DFT results

Formula & Symmetry & System & experimental value & Method & Remark & Result \\
\hline
TiCoAgAl & I-4m2 & - & - & r2SCAN+rVV10 & - & N(E) within ~0.2 eV of EF 0.843 states/eV per atom; mean carrier speed at the Fermi energy 2.467 10⁵ m/s \\
FePdAl₂ & P4/mmm & lattice parameters set to FeNiAl₂ values & - & PBEsol+SOC & - & N(E) within ~0.2 eV of EF 0.250 states/eV per atom \\
Cs₂RbAuF₆ & Fm3̄m & - & - & vdW-DF-cx & doubtful: a missing or small moment may come from starting with too little spin, or none & N(E) within ~0.2 eV of EF 1.000 states/eV per atom \\
NbPd₂ & Immm & -1.2% biaxial strain parallel to (001) & - & LDA & - & N(E) within ~0.2 eV of EF 0.619 states/eV per atom; mean carrier speed at the Fermi energy 5.520 10⁵ m/s \\
Ta₃CrAl₂C₂ & P3m1 & +2% biaxial strain parallel to (0001) & - & PBEsol & - & N(E) within ~0.2 eV of EF 0.442 states/eV per atom; strain energy Es 11.78 meV per atom; average in-plane normal stress (+ tensile, − compressive) 6.553 GPa \\
Au₂InSb₂ & P6₃/mmc & lattice parameters set to Au₂InBi₂ values & - & r²SCAN & doubtful & N(E) within ~0.2 eV of EF 0.389 states/eV per atom \\
Ti₃CrB₄ & R3̄m & - & - & SCAN & - & N(E) within ~0.2 eV of EF 0.396 states/eV per atom \\
ScPd₆Sb & P4/mmm & +1.2% biaxial strain parallel to (100) & - & PBEsol & - & N(E) within ~0.2 eV of EF 0.324 states/eV per atom; strain energy Es 4.113 meV per atom; average in-plane normal stress (+ tensile, − compressive) 3.526 GPa \\
AuSi & P6₃/mmc & - & - & WC & - & N(E) within ~0.2 eV of EF 0.387 states/eV per atom; mean carrier speed at the Fermi energy 8.631 10⁵ m/s \\
Tl3AlSn4 & Cmmm & - & - & WC & doubtful & N(E) within ~0.2 eV of EF 0.398 states/eV per atom \\
Co2FeAl & Fm-3m & - & CoFe0.5Al0.5 (Pm-3m): ordered moment 2.68 μB (film, 10 nm, for Fe, 300 K, XMCD sum rules) & PBEsol & - & N(E) within ~0.2 eV of EF 0.283 states/eV per atom; mean carrier speed at the Fermi energy 6.014 10⁵ m/s; spin polarisation in the vicinity of the Fermi level 49.82 %; largest local spin magnetic moment μ_spin 2.690 μ_B; magnetocrystalline anisotropy energy (positive for an easy axis) 0.000 meV per atom; magnetocrystalline anisotropy constant K (K > 0 for an easy axis) 0.000 MJ/m³ \\
LaV2Si2C & P4/mmm & on the lattice of LaW2Si2C & - & PBEsol & - & N(E) within ~0.2 eV of EF 0.744 states/eV per atom \\
Hg2Mg2STe3 & Pmmm & - & - & LDA & - & N(E) within ~0.2 eV of EF 0.262 states/eV per atom \\
Ir₃Fe₃Cu₂ & Cmmm & -3.6% biaxial strain parallel to (001) & - & LDA & - & N(E) within ~0.2 eV of EF 0.987 states/eV per atom; spin polarisation in the vicinity of the Fermi level -2.16 %; largest local spin magnetic moment μ_spin 2.498 μ_B \\
Nb₅Te₂ & I4/mmm & - & - & rev-vdW-DF2 & - & N(E) within ~0.2 eV of EF 0.875 states/eV per atom \\
Ti₂InN & R3̄m & - & - & optB88-vdW & - & N(E) within ~0.2 eV of EF 0.693 states/eV per atom; mean carrier speed at the Fermi energy 2.484 10⁵ m/s \\